At the GGA-PBEsol level, the (100) surface plane of Sr2ZrTiO6 (space group I4/m, no. 87) (film 8.4 angstroms in thickness) shows a computed band gap of 2.95 eV.
Measurements on bulk AlAs (zincblende, F-43m) find a band gap of 2.15 eV (298 K). According to AM05, the (10-10) surface plane of wurtzite aluminium arsenide (space group P6_3mc, no. 186) (film 10.4 angstroms in thickness) has a computed band gap of 1.58 eV.
At the HSE03 level, the (11-20) surface plane of InBNP (space group P3m1, no. 156) (film 6.8 angstroms in thickness) shows a computed band gap of 1.02 eV.
According to GGA-PBEsol, ordered Cd0.5Zn0.5Te (space group I-42d, no. 122) has a computed band gap of 0.89 eV.
Experimentally, bulk GaP (zinc blende, F-43m) has a band gap of 2.34 eV (10 K). According to PBE0@PBE, the (110) surface plane of gallium(III) phosphide (film 5.8 angstroms in thickness) has a computed band gap of 1.65 eV.
According to HSE, ZnHgSSe (space group P3m1, no. 156) has a computed band gap of 1.16 eV.
According to rVV10, a sheet of CuCrBr4 (space group P2/m, no. 10) (1 layer thick) has a computed band gap of 0.00 eV.
According to HSE06@PBE, ordered ZnS0.6Te0.4 (space group C2, no. 5) has a computed band gap of 2.54 eV.
Experiment gives bulk Ga2O3 (α, corundum, R-3c) a band gap of 5.1 eV. According to PBE+D3, the (0001) surface of α-Ga2O3 (space group R-3c) (9.0 Å film) has a computed band gap of 2.89 eV.
According to HSE06@PBE, the (11-20) surface of CdHgS2 (space group P3m1) (6.2 Å film) has a computed band gap of 2.54 eV.
At the GGA-PBEsol level, Cu2TlTe2 (space group I4/mmm, no. 139) shows a computed band gap of 0.00 eV.
In the lab, Ga3Te2Se (alloy, C2/m) shows a band gap of 1.78 eV (nanostructure, room-temperature photoluminescence). According to MS2, a sheet of Ga3Te2Se (space group C2/m) (2 layers) has a computed band gap of 1.53 eV.
In experiments on Na3Bi (P63/mmc), the band gap is 0.3 eV (film, 2 layers, 5 K, scanning tunnelling spectroscopy). At the GGA-PBEsol level, the (110) surface plane of cubic trisodium bismuthide (film 10.7 angstroms in thickness) shows a computed band gap of 0.00 eV.
At the GGA-PBE level, ordered AgBr0.5I0.5 (space group R3m, no. 160) shows a computed band gap of 1.02 eV.
According to LDA, InGaS2 (space group R3m) has a computed band gap of 0.66 eV.
According to r²SCAN, Y2InCu (space group P4/mmm, no. 123) has a computed band gap of 0.00 eV.
According to GGA-PBEsol, the (11-20) surface plane of GaTaC2 (space group R3m, no. 160) (film 6.9 angstroms in thickness) has a computed band gap of 0.62 eV.
According to GGA-PBEsol, the (001) surface plane of wolframite-type scandium orthotantalate (space group P2/c, no. 13) (film 10.2 angstroms in thickness) has a computed band gap of 3.29 eV.
At the LDA (VWN) level, Ti2Ga (space group P6_3/mmc, no. 194) shows a computed band gap of 0.00 eV.
According to HSE06@PBE, Cs2LiInCl6 (space group R-3m, no. 166) has a computed band gap of 4.74 eV.
At the HSE06@PBE level, the (100) surface plane of Cd2ZnTe3 (space group Imm2, no. 44) (film 6.7 angstroms in thickness) shows a computed band gap of 2.29 eV.
According to AM05, the (10-10) surface plane of Mg2Sc (space group P6_3/mmc, no. 194) (film 11.1 angstroms in thickness) has a computed band gap of 0.00 eV.
According to HSE06@PBE, a sheet of ordered In0.5Ga0.5Se (space group R3m, no. 160) (1 layer thick) has a computed band gap of 2.35 eV.
In the lab, InSe (R3m) shows a band gap of 1.25 eV (γ, single crystal, 298 K, PL peak energy, exfoliated multilayer flake about 20 nm thick, photoluminescence). At the PBE+D3(BJ) level, gamma-InSe (space group R3m) shows a computed band gap of 0.30 eV.
Experimentally, bulk GaP0.5As0.5 (alloy, F-43m) has a band gap of 2.0 eV (300 K). According to GLLB-SC, the (11-20) surface plane of ordered GaP0.5As0.5 (space group P3m1, no. 156) (film 3.9 angstroms in thickness) has a computed band gap of 3.18 eV.
At the PBE+D3(BJ) level, a sheet of Bi3Sb3Se4Te5 (space group Cm, no. 8) (1 layer thick) shows a computed band gap of 0.72 eV.
According to HSE06@PBE, the (100) surface of ZrGeO4 (space group I-4m2) (7.7 Å film) has a computed band gap of 4.34 eV.
Experiment gives bulk YN (Fm-3m) a band gap of 1.5 eV. At the HSE06@PBE level, the (110) surface of rock-salt YN (space group Fm-3m) (6.9 Å film) shows a computed band gap of 1.92 eV.
According to GGA-PBE, Cs3K3ZnSe4 (space group P6_3mc, no. 186) has a computed band gap of 1.61 eV.
According to HSEsol, TaNb3P3N (space group Pm) has a computed band gap of 0.00 eV.
At the GGA-PBE level, Mg4PdZn (space group C2/m) shows a computed band gap of 0.00 eV.
According to HSE06@PBE, the (100) surface of GaB2N3 (space group Imm2) (4.1 Å film) has a computed band gap of 2.28 eV.